{"compound": "C30H36Br2N2O4", "space_group": "P-1", "system": "at a pressure of 0.5 GPa", "method": "r²SCAN+D4", "remark": "doubtful: the cell isn't fully relaxed", "electron effective mass [m_e]": 3.75}
{"compound": "silver gallium sulfide (AgGaS2)", "space_group": "P3m1", "system": "uniaxial strain ε = +3% along [11-20]", "method": "QSGW", "calculated smallest direct gap [eV]": 2.289, "observed": "unstrained AgGaS2 (chalcopyrite, I-42d): band gap = 2.64 eV"}
{"compound": "U2RuGa8 intermetallic", "space_group": "P4/mmm", "system": "+2.4% strain along the [001] axis, no transverse cell relaxation", "method": "mBEEF", "remark": "not the ground state; doubtful", "magnetic moment [μB/atom]": 0.43}
{"compound": "CoNi4Ru2Al4", "space_group": "P3m1", "method": "PBEsol", "density of states within about 0.4 eV of the Fermi level [states/eV per atom]": 0.947, "spin polarisation near the Fermi level [%]": -8.91, "largest spin moment on one atom [μB]": 0.299}
{"compound": "Pt3Ir2Co5 intermetallic", "space_group": "P3m1", "method": "PBEsol", "volume [Å³/atom]": 12.9}
{"compound": "TiCuB (titanium copper boride)", "space_group": "P-3m1", "system": "-1.5% (0001) biaxial strain", "method": "r2SCAN", "strain normal to the (0001) plane [%]": 1.305}
{"compound": "21H-silicon carbide", "system": "+3% (0001) biaxial strain", "method": "r2SCAN", "remark": "without LO-TO splitting", "highest zone-center phonon [cm-1]": 946, "observed": "unstrained SiC (3-layer polytype, F-43m): highest zone-centre phonon = 795 cm⁻¹ (Raman)"}
{"compound": "CsCuF4", "space_group": "P4/mmm", "method": "LDA", "remark": "without LO-TO splitting", "highest zone-center phonon [cm-1]": 607}
{"compound": "BiAg6SbS4Se4", "space_group": "P1", "method": "r2SCAN", "remark": "doubtful: the gap is so narrow that the bands may be crossed or inverted", "calculated band gap [eV]": 0.02}
{"compound": "Ga3InTe2Se2", "space_group": "Cm", "method": "TASK", "electron effective mass [m_e]": 0.19}
{"compound": "LuGe3 (lutetium germanide)", "space_group": "Cmcm", "system": "fixed TiGe3 cell", "method": "r2SCAN", "elastic Debye temperature [K]": 383.9}
{"compound": "Cu7Ag2", "space_group": "P-31m", "system": "+4.5% shear strain between [0001] and [1-100]", "method": "LDA", "density of states within about 0.2 eV of the Fermi level [states/eV per atom]": 0.269}
{"compound": "MnCo2Ge", "space_group": "Fm-3m", "system": "+0.8% biaxial strain in the (001) plane", "method": "PET-OMat-S (machine-learned potential)", "energy relative to the unstrained cell [meV/atom]": 1.067, "mean in-plane stress, positive in tension [GPa]": 1.877}
{"compound": "Ga3ZnAsTe4", "space_group": "P1", "method": "PET-OMAD-S (machine-learned potential)", "bulk modulus [GPa]": 37}
{"compound": "double perovskite WCdBa2O6", "method": "HSE06", "Poisson's ratio (Hill average)": 0.305, "longitudinal speed of sound in a polycrystal [km/s]": 5.252, "transverse speed of sound in a polycrystal [km/s]": 2.784, "elastic Debye temperature [K]": 379.3}
{"compound": "rubidium bromide (RbBr)", "space_group": "R3m", "system": "fixed RbCl cell", "method": "HISS", "calculated band gap [eV]": 6.10, "observed": "unstrained RbBr (Fm-3m): band gap = 7.5 eV (at an uncertain temperature)"}